Relaxed structures from a DFT study of Sc on Zr's site in PbZrO3 (Pbam)

They can include metastable forms and reference structures, such as a clean host or a free molecule. Learned potentials proposed many of the starting structures, and made any amorphous part.

A periodic cell (O96Pb32ScZr31, charge +1), relaxed in r2SCAN:
160
Lattice="0 11.8259 -8.2202 0 -11.8259 -8.2202 -11.8314 0 -8.2202" pbc="T T T"
O -8.832 -0.039 -22.461
O -11.804 -0.003 -22.259
O -10.484 -1.849 -20.566
Pb -10.665 1.512 -20.565
O -10.175 4.014 -20.529
O -5.937 -0.016 -18.876
O -8.888 0.027 -18.639
Zr -10.418 -7.385 -18.488
Zr -10.288 -1.475 -18.52
Zr -7.448 1.474 -18.492
Zr -10.446 4.458 -18.534
O -9.046 -3.096 -18.288
O -6.101 -2.831 -18.276
O -11.615 2.797 -18.258
O -5.696 2.777 -18.25
O -8.604 3.208 -18.32
Pb -10.1 -4.452 -16.511
Pb -7.117 -1.513 -16.487
O -1.159 1.115 -16.458
Pb -10.605 1.54 -16.464
O -10.021 4.756 -16.481
O -7.712 6.945 -16.481
Pb -10.105 7.446 -16.466
Pb -10.623 -10.235 -16.37
Pb -7.714 -7.472 -16.434
O -10.078 -7.042 -16.433
O -7.69 -4.755 -16.448
O -10.6 -1.185 -16.423
O -4.744 -1.147 -16.447
O -7.121 1.126 -16.438
Pb -4.682 1.542 -16.411
Pb -7.613 4.368 -16.398
O -11.628 2.793 -14.651
O -2.835 3.008 -14.699
O -9.06 8.705 -14.659
O -11.691 -8.957 -14.625
O -8.679 -8.736 -14.59
O -9.176 -3.246 -14.555
O -3.171 -3.138 -14.619
O -6.13 -2.786 -14.627
O -5.749 2.82 -14.621
O -8.707 3.043 -14.614
Zr -7.242 -4.47 -14.444
Zr -10.342 -1.485 -14.423
Zr -4.359 -1.464 -14.384
Zr -7.46 1.438 -14.379
Zr -1.516 1.476 -14.383
Zr -10.396 4.432 -14.403
Zr -4.473 4.423 -14.372
Zr -7.332 7.351 -14.421
Zr -10.281 10.355 -14.397
Sc -10.364 -7.406 -14.349
O -5.847 -5.899 -14.258
O -11.807 5.91 -14.257
O -5.867 5.925 -14.26
O -8.836 -0.105 -14.166
O -2.906 -0.049 -14.25
O -2.932 -5.951 -13.99
O -8.798 -5.918 -13.962
O -5.889 0.004 -14.014
O -2.847 5.842 -14.034
O -8.845 5.873 -14.022
O -11.501 -5.529 -13.851
O -11.759 -0.049 -13.883
Pb -9.885 -4.464 -12.687
Pb -7.735 -7.514 -12.366
Pb -4.089 -4.445 -12.367
O -7.581 -4.023 -12.369
Pb -1.143 -1.464 -12.37
Pb -7.097 -1.446 -12.39
Pb -10.022 7.369 -12.367
O -7.537 7.719 -12.361
Pb -7.066 10.345 -12.351
Pb -4.74 -10.369 -12.298
O -7.236 -9.997 -12.334
O -4.292 -7.762 -12.319
Pb -1.801 -7.399 -12.286
O -1.644 -4.092 -12.329
O -10.448 -2.35 -12.303
O -4.56 -1.847 -12.336
Pb -10.634 1.49 -12.27
Pb -4.764 1.472 -12.309
O -7.243 1.811 -12.328
O -1.324 1.804 -12.326
O -10.207 4.088 -12.338
O -4.282 4.06 -12.33
Pb -7.729 4.426 -12.315
Pb -4.131 7.369 -12.341
O -4.579 9.965 -12.336
Pb -1.777 4.444 -12.212
O -9.221 -5.58 -10.875
O -3.011 5.919 -10.657
O -3 -5.901 -10.622
O -5.939 -0.041 -10.632
O -0.007 -0.03 -10.633
O -8.894 5.914 -10.64
O -8.925 -0.016 -10.525
O -6.07 -6.005 -10.42
O -0.037 -5.956 -10.435
O -2.976 0.008 -10.416
O -0.176 5.774 -10.412
O -5.942 5.881 -10.429
Zr -4.54 -7.367 -10.279
Zr -1.421 -4.453 -10.268
Zr -7.369 -4.404 -10.298
Zr -10.318 -1.527 -10.259
Zr -4.379 -1.483 -10.288
Zr -7.479 1.427 -10.286
Zr -1.53 1.436 -10.275
Zr -4.511 4.434 -10.273
Zr -7.34 7.374 -10.306
Zr -1.44 7.38 -10.269
Zr -4.383 10.348 -10.281
O -11.606 2.762 -10.059
O -5.713 2.772 -10.061
O -2.728 3.107 -10.063
O -2.748 -8.748 -10.04
O -3.103 -3.079 -9.988
O -6.055 -2.898 -10.022
O -0.158 -2.852 -10.036
O -8.681 3.085 -10.036
O -3.143 8.735 -10.004
O -0.133 8.908 -9.924
O -8.922 -2.962 -9.835
Pb -1.256 -1.555 -8.282
Pb -7.159 -1.549 -8.251
Pb -1.776 -7.489 -8.227
O -4.15 -7.071 -8.23
O -1.691 -4.783 -8.184
Pb -4.15 -4.404 -8.217
O -10.641 -1.139 -8.234
O -4.703 -1.15 -8.225
O -7.112 1.142 -8.23
O -1.142 1.099 -8.207
Pb -4.715 1.514 -8.242
Pb -1.727 4.39 -8.233
O -4.123 4.736 -8.223
O -1.809 7.006 -8.21
Pb -4.165 7.419 -8.23
Pb -1.21 10.288 -8.192
O -3.155 -3.133 -6.389
O -6.106 -2.838 -6.44
O -0.281 -2.732 -6.406
O -5.732 2.813 -6.409
O -2.772 3.033 -6.393
O -0.197 9 -6.402
Zr -4.384 -1.478 -6.183
Zr -7.436 1.45 -6.175
Zr -1.507 1.463 -6.154
Zr -4.463 4.406 -6.165
Zr -1.416 7.353 -6.163
Zr -1.412 -4.423 -6.126
O -2.87 -0.085 -5.976
O -5.883 0 -5.786
Pb -1.308 -1.436 -4.167
O -1.698 -4.045 -4.082
O -1.308 1.83 -4.11
O -0.004 -0.101 -2.526
O -2.956 -0.012 -2.253
Zr -1.52 1.441 -2.063

A periodic cell (O48Pb16ScZr15, charge +1), relaxed in r2SCAN with forces of up to 0.29 eV/Å left:
80
Lattice="-5.9157 0 8.2202 5.9157 0 8.2202 0 11.8259 0" pbc="T T T"
O 0.296 2.729 1.877
O -0.162 8.998 1.942
Zr -1.403 7.345 2.031
Sc 1.431 4.481 2.053
O -0.061 5.854 2.194
O -0.055 11.777 2.38
Pb 1.228 1.483 3.897
Pb -1.715 4.458 3.939
Pb -1.135 10.267 3.946
O -1.329 1.857 4.143
O 1.608 4.033 4.142
O -1.645 7.678 4.149
O 1.329 10.084 4.102
Pb 1.73 7.346 4.196
O 3.03 5.859 5.807
O 0.204 0.276 5.939
O -2.693 5.602 5.971
O 0.225 6.162 5.961
O -2.854 11.71 6.043
Zr 4.354 1.497 6.127
O 3.123 11.662 6.064
Zr -1.555 1.401 6.152
Zr 1.429 4.496 6.155
Zr -1.42 7.384 6.152
Zr -4.368 10.331 6.179
Zr 1.516 10.393 6.153
O 2.701 8.69 6.336
O -0.25 9.069 6.427
O 2.908 2.941 6.487
O -3.178 8.621 6.477
O -2.993 2.894 6.559
O -0.305 3.388 6.795
Pb -2.001 4.409 7.876
O -1.15 1.094 8.212
O 4.677 1.145 8.213
Pb 1.239 1.449 8.174
Pb -4.708 1.566 8.174
Pb 4.16 4.377 8.186
O -4.175 4.81 8.177
O 1.798 4.852 8.229
O -1.716 6.659 8.234
O 4.162 7.124 8.217
Pb 1.72 7.455 8.215
Pb 4.689 10.376 8.205
O -4.758 10.642 8.215
O 1.23 10.694 8.234
Pb -4.223 7.346 8.263
Pb -1.237 10.307 8.269
O -2.476 3.317 9.762
O -3.028 8.8 9.897
O -0.114 8.903 9.957
O 0.321 2.72 10.131
O 3.232 3.164 10.053
Zr -1.491 1.484 10.225
O 2.783 8.752 10.17
Zr -4.345 10.348 10.242
O -3.076 0.159 10.347
Zr 4.41 1.485 10.267
Zr 1.429 4.452 10.25
Zr -1.442 7.358 10.309
Zr 1.505 10.362 10.283
O 2.887 0.075 10.457
O -0.026 5.862 10.503
O 2.942 5.941 10.626
O -3.021 5.98 10.715
O -0.048 11.795 10.651
Pb 1.199 1.456 12.203
Pb -1.832 4.502 12.179
Pb 1.762 7.472 12.176
O -1.46 1.83 12.292
O 1.673 4.091 12.319
O -1.562 7.745 12.325
O 1.333 9.96 12.35
Pb -1.188 10.395 12.487
O 0.059 0.054 14.014
Zr 1.336 4.443 14.294
O 0.118 6.052 14.25
Zr -1.422 7.404 14.374
O 0.015 2.938 14.63
O -0.266 9.105 14.572

A periodic cell (O48Pb16ScZr15, charge +1), relaxed in HSE06:
80
Lattice="-5.9157 0 8.2202 5.9157 0 8.2202 0 11.8259 0" pbc="T T T"
O -0.318 9.103 1.848
O 0.122 2.862 1.867
Sc 1.445 4.428 2.126
Zr -1.417 7.397 2.088
O 0.067 11.788 2.535
O 0.344 6.349 2.606
Pb 1.955 7.381 3.749
Pb -1.294 10.417 3.998
O -1.346 1.798 4.135
O -1.721 7.744 4.138
Pb 1.135 1.558 4.172
O 1.634 4.048 4.157
O 1.398 9.482 4.153
Pb -1.875 4.45 4.303
O 2.554 6.293 5.567
O -0.046 11.716 5.77
O -3.092 5.96 5.873
O -3.012 0.034 6.008
O 2.87 0.031 5.987
Zr 1.328 4.488 6.142
O -0.239 5.757 6.058
Zr -1.562 1.438 6.168
Zr 4.323 1.44 6.188
Zr -1.45 7.397 6.174
Zr 1.505 10.314 6.176
Zr -4.396 10.369 6.168
O 3.205 3.2 6.349
O 0.207 2.788 6.368
O -2.774 3.101 6.359
O -3.123 8.781 6.42
O -0.118 8.891 6.521
O 2.91 8.897 6.637
O -1.206 1.169 8.224
O 4.709 1.196 8.238
Pb -1.88 4.349 8.231
Pb 4.132 4.342 8.25
O -4.236 4.7 8.243
O 1.81 4.759 8.179
O 4.179 7.022 8.239
O -1.813 7.101 8.245
Pb -4.172 7.439 8.17
Pb 1.779 7.476 8.236
Pb -1.175 10.278 8.192
Pb 4.659 10.292 8.179
O 1.186 10.658 8.221
Pb 1.155 1.586 8.268
Pb -4.766 1.698 8.26
O -4.688 10.584 8.25
O 0.126 2.88 10.027
O 3.044 2.988 10.028
O -2.811 3.057 10.113
O -3.289 8.584 10.131
O 2.734 8.7 10.105
O -0.226 9.046 10.07
Zr -1.337 7.353 10.238
Zr -4.428 10.367 10.24
Zr -1.559 1.444 10.284
Zr 4.386 1.513 10.309
Zr 1.441 4.435 10.289
Zr 1.543 10.403 10.28
O 0.099 5.981 10.375
O 3.081 11.719 10.438
O -2.909 11.718 10.474
O 0.04 0.037 10.62
O 3.073 5.84 10.609
O -2.891 5.906 10.706
O -1.345 1.795 12.345
O 1.575 4.131 12.344
Pb -1.875 4.297 12.325
Pb 1.827 7.446 12.277
O -1.688 7.813 12.3
O 1.35 10.02 12.331
Pb -1.154 10.39 12.258
Pb 1.108 1.528 12.462
O -0.057 11.801 14.072
O -0.234 5.82 14.272
Zr 1.306 4.517 14.407
Zr -1.477 7.454 14.373
O 0.199 2.778 14.579
O -0.151 8.934 14.597

A periodic cell (O48Pb16ScZr15, charge -1), relaxed in HSE06:
80
Lattice="-5.9157 0 8.2202 5.9157 0 8.2202 0 11.8259 0" pbc="T T T"
O -0.152 8.97 1.807
O 0.222 2.743 1.893
Sc 1.395 4.462 2.046
Zr -1.396 7.361 2.067
O -0.033 5.916 2.212
O -0.041 11.783 2.405
Pb 1.116 1.593 3.963
O -1.331 1.791 4.107
O 1.641 4.106 4.125
Pb -1.826 4.465 4.059
Pb 1.815 7.3 4.073
O -1.633 7.722 4.117
O 1.32 10.013 4.112
Pb -1.103 10.395 4.142
O -2.939 5.896 5.789
O 2.955 5.921 5.825
O -0.012 11.805 5.837
O 0.013 5.923 6.02
O -2.933 11.799 6.027
O 3 11.792 6.054
Zr -1.536 1.463 6.155
Zr 4.37 1.468 6.161
Zr 1.414 4.447 6.154
Zr -1.405 7.366 6.168
Zr -4.357 10.365 6.18
Zr 1.554 10.377 6.151
O 0.166 2.835 6.393
O -2.801 3.055 6.396
O 3.114 3.054 6.423
O -3.171 8.705 6.361
O 2.776 8.749 6.417
O -0.189 8.995 6.406
O -1.19 1.185 8.225
O 4.732 1.181 8.222
Pb -4.751 1.596 8.247
Pb 1.167 1.564 8.197
Pb -1.84 4.342 8.241
Pb 4.12 4.361 8.208
O -4.143 4.731 8.202
O 1.779 4.728 8.227
O -1.781 7.089 8.219
O 4.15 7.082 8.22
Pb 1.806 7.489 8.215
Pb -1.149 10.261 8.212
Pb 4.745 10.254 8.229
O -4.725 10.646 8.217
O 1.182 10.658 8.22
Pb -4.135 7.395 8.264
O 2.795 8.77 10.024
O -0.161 8.98 10.027
O 0.216 2.795 10.072
O -2.722 3.108 10.106
O 3.168 3.108 10.056
O -3.121 8.753 10.053
Zr -1.545 1.433 10.274
Zr 4.362 1.457 10.267
Zr 1.404 4.456 10.278
Zr -1.409 7.379 10.283
Zr -4.374 10.347 10.282
Zr 1.543 10.355 10.281
O -3.012 0.04 10.393
O 2.917 0.029 10.411
O -0.036 5.878 10.395
O -2.98 5.949 10.626
O 2.942 5.92 10.641
O -0.018 11.809 10.641
Pb -1.896 4.39 12.182
Pb 1.117 1.462 12.299
O -1.334 1.794 12.332
O 1.634 4.102 12.323
O -1.618 7.717 12.33
O 1.322 10.016 12.334
Pb 1.854 7.392 12.394
Pb -1.107 10.332 12.41
O 0.017 0.007 14.018
O 0.051 5.962 14.276
Zr 1.409 4.442 14.378
Zr -1.42 7.355 14.374
O 0.156 2.844 14.62
O -0.219 9.032 14.578

A periodic cell (O48Pb16ScZr15, net moment 1 μB), relaxed in HSE06:
80
Lattice="-5.9157 0 8.2202 5.9157 0 8.2202 0 11.8259 0" pbc="T T T"
O 0.213 2.744 1.885
O -0.184 9.016 1.856
Sc 1.411 4.454 2.015
Zr -1.392 7.358 2.057
O -0.026 5.908 2.243
O 0.029 0.046 2.492
Pb 0.949 1.612 3.936
O -1.333 1.868 4.101
O 1.607 3.868 4.131
Pb -1.81 4.513 4.05
Pb 1.791 7.315 4.084
O -1.64 7.725 4.114
O 1.337 9.98 4.114
Pb -1.104 10.316 4.145
O 0.143 0.15 5.694
O -2.925 5.894 5.805
O 2.954 5.865 5.751
O 0.043 5.941 5.98
O -2.848 11.749 6.035
Zr 1.583 10.37 6.138
O 3.066 11.742 6.062
Zr -1.55 1.493 6.171
Zr 4.379 1.468 6.165
Zr 1.418 4.431 6.2
Zr -1.4 7.366 6.168
Zr -4.34 10.376 6.179
O -0.24 9.072 6.344
O -2.825 3.032 6.415
O -3.185 8.684 6.355
O 2.763 8.727 6.409
O 0.114 2.888 6.465
O 3.102 3.026 6.465
O -1.181 1.13 8.212
O 4.743 1.149 8.236
Pb -4.739 1.583 8.248
Pb 1.168 1.55 8.196
Pb -1.826 4.352 8.238
Pb 4.14 4.364 8.209
O -4.151 4.745 8.206
O 1.775 4.749 8.224
O -1.776 7.097 8.217
O 4.146 7.072 8.212
Pb -4.138 7.404 8.212
Pb -1.176 10.245 8.249
Pb 4.74 10.246 8.188
O -4.725 10.631 8.228
O 1.163 10.647 8.197
Pb 1.802 7.49 8.254
O 3.152 3.101 10.034
O 2.788 8.76 10.023
O -0.157 8.958 10.041
O 0.213 2.792 10.068
O -2.72 3.094 10.063
O -3.126 8.742 10.054
Zr 4.321 1.469 10.242
Zr -1.553 1.43 10.271
Zr 1.399 4.458 10.287
Zr -1.424 7.373 10.294
Zr -4.359 10.332 10.293
Zr 1.537 10.351 10.277
O -3.007 0.035 10.423
O 2.944 0.004 10.399
O -0.061 5.859 10.403
O 2.941 5.924 10.627
O -0.007 11.804 10.629
O -2.993 5.905 10.684
Pb -1.861 4.388 12.187
Pb 1.111 1.47 12.278
O -1.315 1.777 12.333
O 1.624 4.107 12.324
O -1.623 7.724 12.33
O 1.347 10.02 12.334
Pb 1.842 7.416 12.397
Pb -1.107 10.34 12.416
O 0.059 0.016 14.036
O 0.04 5.954 14.27
Zr 1.406 4.44 14.377
Zr -1.428 7.349 14.359
O 0.143 2.854 14.641
O -0.219 9.018 14.57

A periodic cell (O48Pb16ScZr15, charge +3), relaxed in HSE06:
80
Lattice="-5.9157 0 8.2202 5.9157 0 8.2202 0 11.8259 0" pbc="T T T"
O 0.334 2.67 1.929
Zr -1.38 7.328 2.022
O -0.156 9.036 1.977
O -0.026 5.863 2.221
O -0.091 0.003 2.501
Pb 0.983 1.529 3.736
Pb -1.741 4.474 3.952
Pb -1.165 10.178 3.989
O -1.336 1.903 4.107
O -1.652 7.652 4.139
O 1.302 10.078 4.135
O 1.566 3.589 4.186
Pb 1.727 7.332 4.18
O 0.448 0.601 5.65
O 2.986 5.823 5.759
O 0.209 6.094 5.879
O -2.71 5.619 5.999
O -2.76 11.704 6.046
Zr 4.359 1.504 6.142
Zr -1.376 7.359 6.138
Zr 1.602 10.38 6.134
O 3.191 11.638 6.108
Zr -1.563 1.479 6.159
Zr 1.433 4.455 6.198
Zr -4.312 10.366 6.182
O 2.749 8.735 6.354
O -0.257 9.096 6.375
O -2.969 2.901 6.504
O 2.973 2.954 6.539
O -3.149 8.622 6.45
O -0.337 3.432 6.846
Pb -1.992 4.434 7.873
Pb 4.72 10.358 8.111
O -1.157 1.047 8.186
O 4.712 1.183 8.236
Pb 1.221 1.452 8.216
Pb -4.731 1.55 8.157
Pb 4.134 4.357 8.182
O -4.169 4.781 8.188
O 1.781 4.819 8.216
O -1.722 6.648 8.245
O 4.179 7.147 8.214
Pb -4.2 7.396 8.177
Pb -1.219 10.264 8.238
O 1.15 10.723 8.175
Pb 1.776 7.466 8.257
O -4.686 10.649 8.255
O -2.44 3.323 9.702
O 3.2 3.157 10.038
O -3.054 8.816 9.992
O -0.109 8.856 9.954
O 2.776 8.773 10.145
Zr -1.505 1.51 10.238
Zr 4.277 1.456 10.23
O 0.291 2.715 10.156
Sc -4.461 4.482 10.235
Zr 1.41 4.462 10.257
Zr -1.449 7.357 10.323
Zr -4.391 10.325 10.297
Zr 1.467 10.354 10.258
O 2.81 0.09 10.353
O -0.074 5.824 10.513
O 2.933 5.958 10.568
O -0.139 11.756 10.587
O -3.332 0.448 10.677
O -3.036 5.897 10.814
Pb 1.117 1.508 12.229
Pb -1.722 4.532 12.19
Pb 1.797 7.524 12.174
O -1.347 1.798 12.312
O 1.654 4.119 12.313
O -1.55 7.709 12.331
O 1.355 10.018 12.339
Pb -1.135 10.384 12.514
O 0.096 0.021 14.095
Zr 1.339 4.441 14.298
O 0.085 6.013 14.258
Zr -1.41 7.388 14.361
O 0.056 2.909 14.61
O -0.202 9.053 14.581

A periodic cell (O48Pb16ScZr15, charge +2, net moment 1 μB), relaxed in HSE06 with forces of up to 0.11 eV/Å left:
80
Lattice="-5.9157 0 8.2202 5.9157 0 8.2202 0 11.8259 0" pbc="T T T"
O 0.316 2.708 1.923
Sc 1.437 4.496 2.031
Zr -1.385 7.335 2.02
O -0.185 9.035 1.977
O -0.024 5.884 2.202
O -0.029 0.008 2.438
Pb 1.03 1.562 3.859
Pb -1.125 10.211 3.906
Pb -1.75 4.479 3.96
O -1.315 1.873 4.145
O -1.652 7.657 4.143
O 1.323 10.094 4.109
O 1.582 3.853 4.172
Pb 1.737 7.35 4.17
O 0.318 0.451 5.842
O 2.989 5.859 5.784
O 0.213 6.141 5.929
O -2.717 5.627 5.994
Zr 4.349 1.498 6.131
Zr -1.4 7.382 6.134
Zr 1.563 10.381 6.132
O -2.829 11.726 6.073
O 3.137 11.665 6.104
Zr -1.586 1.446 6.18
Zr 1.412 4.497 6.207
Zr -4.338 10.345 6.174
O 2.731 8.728 6.346
O -0.247 9.085 6.402
O -2.976 2.914 6.538
O 2.956 2.966 6.492
O -3.151 8.634 6.481
O -0.338 3.455 6.847
Pb -2 4.429 7.876
Pb 4.722 10.355 8.127
O -1.127 1.057 8.193
O 4.698 1.192 8.233
Pb 1.22 1.424 8.178
Pb -4.737 1.554 8.187
Pb 4.128 4.348 8.187
O -4.168 4.791 8.186
O 1.803 4.84 8.238
O -1.723 6.621 8.243
O 4.17 7.161 8.213
Pb -4.205 7.385 8.204
Pb 1.764 7.47 8.223
O -4.737 10.618 8.228
O 1.189 10.705 8.207
Pb -1.217 10.267 8.254
O -2.454 3.302 9.699
O -3.062 8.772 9.949
O -0.126 8.883 9.97
O 3.224 3.154 10.059
Zr -1.506 1.485 10.214
O 0.314 2.721 10.157
O 2.759 8.742 10.172
Zr 4.336 1.463 10.252
Zr 1.411 4.45 10.268
Zr -1.44 7.34 10.319
Zr -4.331 10.358 10.259
Zr 1.49 10.361 10.274
O 2.885 0.055 10.398
O -3.103 0.195 10.375
O -0.032 5.85 10.503
O 2.954 5.942 10.597
O -0.056 11.791 10.618
O -3.023 5.916 10.785
Pb 1.787 7.499 12.137
Pb 1.117 1.494 12.201
Pb -1.815 4.501 12.218
O -1.416 1.779 12.294
O 1.678 4.119 12.324
O -1.57 7.717 12.326
O 1.342 9.998 12.346
Pb -1.151 10.394 12.497
O 0.056 0.012 14.065
Zr 1.329 4.439 14.303
O 0.073 6.007 14.263
Zr -1.414 7.39 14.361
O 0.047 2.903 14.591
O -0.223 9.059 14.567

A periodic cell (O48Pb16ScZr15, charge +1), relaxed in DD-RSH-CAM with forces of up to 0.16 eV/Å left:
80
Lattice="-5.9157 0 8.2202 5.9157 0 8.2202 0 11.8259 0" pbc="T T T"
O 0.146 2.837 1.923
O -0.33 9.098 1.886
Sc 1.442 4.443 2.133
Zr -1.399 7.365 2.105
O 0.047 11.769 2.504
O 0.36 6.354 2.624
Pb 1.958 7.387 3.734
Pb -1.235 10.364 3.959
Pb 1.102 1.625 4.144
O -1.327 1.774 4.132
O 1.646 4.058 4.154
O -1.73 7.716 4.15
O 1.384 9.485 4.152
Pb -1.904 4.395 4.338
O 2.549 6.303 5.532
O -0.034 11.72 5.812
O -3.074 5.935 5.935
O -2.997 0.018 6.034
O 2.887 0.007 6.018
Zr 1.328 4.507 6.135
O -0.216 5.78 6.065
Zr -1.549 1.399 6.164
Zr 4.317 1.412 6.186
Zr -1.447 7.375 6.183
Zr 4.423 7.45 6.151
Zr 1.511 10.32 6.172
Zr -4.394 10.404 6.169
O 0.214 2.809 6.335
O -2.744 3.089 6.313
O 3.206 3.18 6.325
O -3.169 8.755 6.365
O -0.148 8.898 6.49
O 2.895 8.883 6.622
Pb -4.138 7.536 8.146
O -1.22 1.285 8.225
O 4.699 1.312 8.232
Pb -1.919 4.271 8.212
Pb 4.079 4.265 8.248
O -4.257 4.545 8.238
O 1.793 4.674 8.174
O 4.187 7.105 8.248
Pb -1.12 10.203 8.195
Pb 4.696 10.226 8.166
O 1.196 10.564 8.23
Pb 1.114 1.666 8.273
Pb -4.797 1.801 8.254
O -1.814 7.208 8.252
Pb 1.827 7.546 8.267
O -4.676 10.454 8.254
O 0.165 2.876 10.071
O 3.073 3.007 10.057
O 2.737 8.713 10.138
O -0.235 9.032 10.103
O -2.78 3.072 10.161
Zr -1.33 7.33 10.243
O -3.301 8.584 10.161
Zr -4.423 10.376 10.248
Zr -1.562 1.413 10.285
Zr 4.38 1.496 10.306
Zr 1.447 4.468 10.294
Zr 1.549 10.434 10.283
O 0.081 5.961 10.364
O -2.933 11.732 10.443
O 3.073 11.731 10.425
O 0.017 0.015 10.567
O 3.058 5.861 10.56
O -2.907 5.923 10.692
Pb -1.119 10.326 12.244
O -1.328 1.768 12.344
Pb -1.894 4.244 12.289
Pb 1.852 7.528 12.286
O -1.71 7.807 12.296
O 1.317 10.039 12.336
O 1.604 4.154 12.351
Pb 1.078 1.607 12.483
O -0.044 11.81 14.123
O -0.218 5.859 14.292
Zr 1.288 4.552 14.405
O 0.206 2.794 14.519
O -0.194 8.955 14.565

A periodic cell (O48Pb16ScZr15, charge -1), relaxed in DD-RSH-CAM:
80
Lattice="-5.9157 0 8.2202 5.9157 0 8.2202 0 11.8259 0" pbc="T T T"
O 0.236 2.757 1.934
O -0.178 8.979 1.855
Sc 1.392 4.495 2.046
Zr -1.393 7.334 2.071
O -0.015 5.931 2.193
O -0.035 11.789 2.35
Pb 1.094 1.663 3.948
O -1.307 1.768 4.104
O 1.649 4.117 4.119
Pb -1.876 4.398 4.054
Pb 1.869 7.363 4.062
O -1.656 7.697 4.12
O 1.296 10.043 4.115
Pb -1.065 10.34 4.148
O -2.952 5.906 5.842
O 2.943 5.932 5.884
O -0.031 11.783 5.905
O 0.007 5.909 6.041
O -2.943 11.814 6.046
Zr -1.535 1.44 6.145
Zr 1.417 4.468 6.146
O 2.991 11.808 6.074
Zr 4.371 1.446 6.159
Zr -1.396 7.334 6.161
Zr -4.353 10.399 6.177
Zr 1.56 10.407 6.154
O -2.771 3.066 6.344
O -3.184 8.713 6.318
O 0.192 2.83 6.354
O 3.138 3.058 6.388
O 2.766 8.762 6.377
O -0.203 8.985 6.36
O -1.201 1.315 8.222
O 4.726 1.312 8.222
Pb -4.782 1.694 8.249
Pb 1.129 1.656 8.199
Pb -1.88 4.251 8.236
Pb 4.08 4.266 8.214
O -4.162 4.585 8.205
O 1.762 4.592 8.226
O -1.769 7.209 8.217
O 4.17 7.214 8.22
Pb 1.851 7.577 8.209
Pb -1.109 10.183 8.198
Pb 4.786 10.162 8.233
O -4.712 10.514 8.217
O 1.198 10.527 8.222
Pb -4.085 7.508 8.256
O 0.228 2.807 10.123
O -2.713 3.096 10.149
O 3.178 3.099 10.105
O -3.162 8.737 10.095
O 2.763 8.762 10.07
O -0.193 8.989 10.07
Zr -1.545 1.399 10.271
Zr 4.357 1.427 10.27
Zr 1.401 4.485 10.278
Zr -1.405 7.358 10.282
Zr -4.378 10.375 10.286
Zr 1.541 10.378 10.286
O -2.998 0.022 10.374
O 2.927 0.016 10.391
O -0.034 5.886 10.381
O -0.007 0 10.588
O -2.97 5.942 10.593
O 2.955 5.903 10.592
Pb -1.921 4.333 12.159
Pb 1.075 1.531 12.298
O -1.314 1.776 12.33
O 1.652 4.119 12.323
O -1.645 7.698 12.328
O 1.3 10.035 12.337
Pb 1.888 7.461 12.409
Pb -1.076 10.271 12.428
O 0.004 11.819 14.066
O 0.03 5.939 14.288
Zr 1.406 4.467 14.379
Zr -1.418 7.324 14.376
O -0.232 9.021 14.535
O 0.186 2.834 14.567

A periodic cell (O48Pb16ScZr15, net moment 1 μB), relaxed in DD-RSH-CAM:
80
Lattice="-5.9157 0 8.2202 5.9157 0 8.2202 0 11.8259 0" pbc="T T T"
O 0.223 2.753 1.929
O -0.21 9.027 1.894
Sc 1.398 4.479 2.017
Zr -1.389 7.334 2.061
O -0.015 5.925 2.218
O 0.05 0.064 2.472
Pb 0.925 1.649 3.937
Pb -1.864 4.456 4.049
O -1.322 1.855 4.099
O 1.614 3.891 4.132
Pb 1.844 7.372 4.076
O -1.652 7.707 4.116
O 1.324 9.994 4.112
Pb -1.066 10.252 4.145
O 0.127 0.136 5.72
O 2.947 5.875 5.796
O -2.937 5.905 5.859
O 0.037 5.928 6.011
Zr 1.583 10.397 6.138
O 3.055 11.75 6.077
O -2.868 11.772 6.057
Zr 4.377 1.444 6.161
Zr -1.547 1.475 6.165
Zr 1.415 4.455 6.198
Zr -1.388 7.334 6.163
Zr -4.337 10.417 6.177
O -3.196 8.701 6.317
O -0.252 9.06 6.311
O 0.137 2.882 6.434
O -2.798 3.043 6.378
O 3.123 3.03 6.441
O 2.756 8.741 6.368
O -1.187 1.23 8.21
O 4.736 1.263 8.234
Pb 1.13 1.631 8.201
Pb -1.872 4.272 8.239
Pb 4.095 4.275 8.209
O -4.173 4.612 8.207
O 1.762 4.638 8.225
O -1.766 7.211 8.219
O 4.159 7.198 8.213
Pb -4.094 7.516 8.2
Pb 1.834 7.578 8.247
Pb -1.138 10.161 8.247
Pb 4.774 10.154 8.178
O -4.72 10.514 8.229
O 1.17 10.537 8.197
Pb -4.775 1.679 8.25
O 0.231 2.802 10.115
O -2.704 3.084 10.107
O 3.161 3.094 10.072
O -3.157 8.723 10.09
O 2.755 8.754 10.062
O -0.187 8.97 10.079
Zr 4.319 1.448 10.242
Zr -1.552 1.394 10.266
Zr 1.395 4.488 10.283
Zr -1.42 7.35 10.295
Zr -4.355 10.35 10.297
Zr 1.54 10.378 10.279
O -2.982 0.001 10.389
O 2.951 -0.001 10.382
O -0.054 5.871 10.392
O 2.957 5.907 10.58
O 0.009 11.818 10.582
O -2.979 5.894 10.656
Pb -1.889 4.325 12.162
Pb 1.072 1.533 12.277
O -1.301 1.756 12.33
O 1.651 4.122 12.321
O -1.645 7.712 12.329
O 1.33 10.034 12.337
Pb 1.881 7.487 12.408
Pb -1.067 10.278 12.431
O 0.042 0.001 14.085
O 0.031 5.942 14.282
Zr 1.402 4.466 14.377
Zr -1.427 7.316 14.361
O -0.232 9.006 14.528
O 0.173 2.843 14.588
